First-principles data

Co5MnSc6 in Immm, #71 by r2SCAN meta-GGA -> minimum Sc–Co interatomic distance 2.71 Å, minimum Sc–Mn interatomic distance 2.80 Å
lanarkite-type MoPb2O5 by HSE06 hybrid DFT -> calculated VBM–CBM gap 3.8 eV; vs measured: band gap = 4.25 eV (single crystal, optical absorption edge)
Co2LiCs3Br8 in P-3m1, #164 by r2SCAN+U+rVV10 -> occupation n_5p per Cs atom 6.0, Cs 5p-band center vs. VBM (occupied states) -6.67 eV, occupation n_3d per Co atom 7.3, Co 3d-band center vs. VBM (occupied states) -3.06 eV, occupation n_4p per Br atom 5.7, Br 4p-band center vs. VBM (occupied states) -1.33 eV
Cr4BiSe8 in R-3m, #166 by r2SCAN meta-GGA -> avg. Bader vol. (Bi) 24.0 Å3, avg. Bader vol. (Cr) 10.6 Å3, avg. Bader vol. (Se) 30.5 Å3
GaZn4Sr2 in P2_1/m, #11 by r2SCAN meta-GGA -> intensity reflection coefficient at 450 nm 58 %, intensity reflection coefficient at 550 nm 60 %, intensity reflection coefficient at 633 nm 60 %, intensity reflection coefficient at 650 nm 60 %
BaFeP2O8 in C2/m, #12 by r2SCAN+U -> heat of formation -2.5 eV atom⁻¹
Au4NiSc5 in P4/mmm, #123 by r2SCAN meta-GGA -> average QTAIM charge of Sc 1.62 e, average QTAIM charge of Ni -1.52 e, average QTAIM charge of Au -1.65 e
PbSrF4 in P4/mmm, #123 by r2SCAN meta-GGA -> formation energy relative to the convex hull 0.0 meV per atom, cohesive energy 4.75 eV atom⁻¹, mass density 6.13 g cm⁻³, formation enthalpy with spin-orbit coupling -3.336 eV atom⁻¹